First-principles data

Experiment gives bulk CdS (P63mc) a band gap of 2.42 eV. With HSE06@PBE, we obtain for the (101̄0) facet of greenockite (cadmium sulfide) (d_slab = 3.6 Å) a calculated minimum direct energy gap of 2.919 eV.

With DFT (PBE), we obtain for the (001) surface of MnP-type CrP (space group Pnma) (5.9 Å film) a total magnetic moment per atom of 0.60 μB per atom.

With MEAM (force field), we obtain for FePd (space group R-3m) a shear modulus (VRH average) of 47.56 GPa, a VRH Young's modulus of 130.5 GPa, an elastic stiffness coefficient c11 of 292.8 GPa, an elastic stiffness coefficient c12 of 161.7 GPa, an elastic stiffness coefficient c13 of 114.6 GPa and an elastic stiffness coefficient c33 of 203.1 GPa.

Calculations on the (11-20) surface of In2NAs (space group R3m) (3.9 Å film) with DFT (PBEsol) yield a calculated minimum direct energy gap of 1.513 eV.

With r2SCAN meta-GGA, we obtain for the (100) surface of TiMoN (space group I-4m2) (8.5 Å film) (remark: doubtful: it includes the strain energy of another functional's geometry) a specific surface energy of 1.96 J/m2.

With DFT (PBEsol), we obtain for In1 N4 Sc2 Y1 (space group I4̄m2) a B_0 of 188 GPa.

Calculations on carbon-site boron in calcium cyanamide (CaCN₂) (space group R3̄m) (1 of 8 replaced) with r2SCAN meta-GGA yield an a-axis lattice constant of 3.683 Å, a cell parameter along the c axis of 14.93 Å, a mean dopant-site bond length (CN = 2) of 1.329 Å and a change in average atomic volume of 0.356 %.

Calculations on Ag2 Ba1 S2 (space group P3̄m1) with DFT (PBEsol) (remark: doubtful: it includes the strain energy of another functional's geometry) yield a formation energy of -0.88 eV atom⁻¹.

With DFT-LDA, we obtain for a free-standing 2D crystal of 1T-titanium ditelluride (space group P3̄m1) (1 ML) a near-Fermi-level density of states (DOS, window half-width ≈ 0.2 eV) of 0.497 states/eV per atom.

Calculations on a free-standing 2D crystal of S1 Sb4 Se2 Te3 (space group Cm) (thickness of 2 layers) with HSEsol (remark: doubtful) yield an ionization potential (IP) of 4.65 eV.

Calculations on Mn2FeNi (space group P4/mmm) with DFT (PBEsol) yield an a-axis lattice constant of 2.833 Å, a cell parameter along the c axis of 5.595 Å, a mass per unit volume of 8.296 g cm⁻³, an average nearest-neighbor distance of 2.433 Å and a smallest interatomic separation of 2.423 Å.

Calculations on Al1 As2 In2 Sb1 (space group Imm2) with PBE+D3 (remark: doubtful: it includes the strain energy of another functional's geometry) yield a formation energy of -0.22 eV atom⁻¹.

With DFT (PBEsol), we obtain for As1 Ga4 P2 Sb1 (space group I4̄) a m_e* of 0.06 m0.

In experiments on Al (fcc, Fm-3m), the density is 2.7 g/cm³. Calculations on aluminum (Al) (space group C2/m) with DFT (PBE) yield an a-axis lattice constant of 4.938 Å, a length of lattice vector b of 2.848 Å, a cell parameter along the c axis of 2.866 Å, a mass per unit volume of 2.719 g cm⁻³, an average nearest-neighbor distance of 2.848 Å and a mean Al–neighbor distance (12 nearest neighbors) of 2.856 Å.

Calculations on an ilmenite nickel titanate(0001) slab (space group R3̄) (d_slab = 9.2 Å) with DFT (PBE) yield an EA of 4.80 eV.

With DFT (PBE), we obtain for a neutral Pd vacancy in SrPd2As2 (space group I4/mmm) (25-atom cell) an average outward breathing displacement of the defect's nearest neighbours of -0.037 Å and a maximum displacement of a host atom from its unrelaxed position of 0.046 Å.

Calculations on Ge1 O8 Pb1 Si1 Sn1 (space group Pmmm) with DFT (PBEsol) yield a mass per unit volume of 7.008 g cm⁻³, an average nearest-neighbor distance of 1.916 Å, an a-axis lattice constant of 3.050 Å, a length of lattice vector b of 6.499 Å, a cell parameter along the c axis of 6.629 Å and a mean Sn–neighbor distance (6 nearest neighbors) of 2.008 Å.

With HSE06 hybrid DFT, we obtain for an Al2 As1 Sb1(112̄0) slab (space group R3m) (d_slab = 12.7 Å) a calculated minimum direct energy gap of 1.884 eV.

With PBE+D3(BJ), we obtain for NaTl-type LiZn (remark: doubtful: it includes the strain energy of another functional's geometry) a formation energy of -0.23 eV atom⁻¹.

Calculations on N4 Nb1 Ti2 Zr1 (space group R3m) with MACE-MPA-0 (machine-learned potential) yield an elastic stiffness coefficient c44 of 164.6 GPa, a Poisson's ratio (Voigt–Reuss–Hill average) of 0.295, a polycrystalline longitudinal sound velocity of 8.147 km/s, a transverse sound velocity v_t of the polycrystalline aggregate of 4.391 km/s and an elastic Debye temperature θ_D of 664.8 K.

With DFT (PBE), we obtain for neutral antisite silicon on the germanium sublattice in Ge1 O4 Si1 (space group Pc) (24-atom simulation cell) an average outward breathing displacement of the defect's nearest neighbours of -0.129 Å and a maximum displacement of a host atom from its unrelaxed position of 0.163 Å.

With DFT-LDA, we obtain for an Au1 Co1 Fe2(110) slab (space group Pmmm) (d_slab = 6.5 Å) a work function Φ of 5.14 eV.

Calculations on the (101) surface of Th2Al (space group I4/mcm) (11.2 Å film) with r2SCAN meta-GGA yield a specific surface energy of 1.31 J/m2.

In experiments on AlAs (zincblende, F-43m), the electron affinity is 3.5 eV (298 K). Calculations on a zinc-blende aluminum arsenide(110) slab (space group F4̄3m) (d_slab = 12.0 Å) with revPBE+D3(BJ) yield an EA of 4.31 eV.

With HSE06 hybrid DFT, we obtain for a neutral N vacancy in Cs2LiIrC6N6 (space group Fm-3m) (32-atom cell) a total magnetization of the cell of 1 μ_B and a highest spin magnetic moment among all atomic sites of 0.446 μ_B.

Calculations on Ge1 Se1 Sn1 Te1 (space group R3m) with AM05 yield a calculated E_gap of 0.23 eV.

Calculations on a Ge2 Pd1 Pt1(100) slab (space group Pmn2₁) (d_slab = 3.7 Å) with MACE-MPA-0 (machine-learned potential) yield a specific surface energy of 0.77 J/m2.

Calculations on Ag1 Ni1 (space group R3̄m) with DFT-LDA yield a ⟨v_F⟩ of 3.020 10⁵ m/s.

With rev-vdW-DF2, we obtain for Tl4O3 (space group P21/m) a calculated minimum direct energy gap of 0.912 eV.

Calculations on a free-standing 2D crystal of niobium diselenide (NbSe₂) (space group P6₃/mmc) (1 ML) with PBE+D3(BJ) yield a cleavage energy of 0.56 J/m2.

Calculations on tellurium-site antimony in Au1 Na1 Te1 (space group P6₃/mmc) (1 of 8 replaced) with DFT (PBE) (remark: doubtful: it includes the strain energy of another functional's geometry) yield a substitution energy of 0.75 eV.

With MS2, we obtain for Cl6 Cs2 Ta1 (space group I4/mmm) (remark: doubtful: the average over energy may be far from the value at the Fermi level itself, and can even change the other way) a near-Fermi-level density of states (DOS, window half-width ≈ 0.4 eV) of 0.560 states/eV per atom.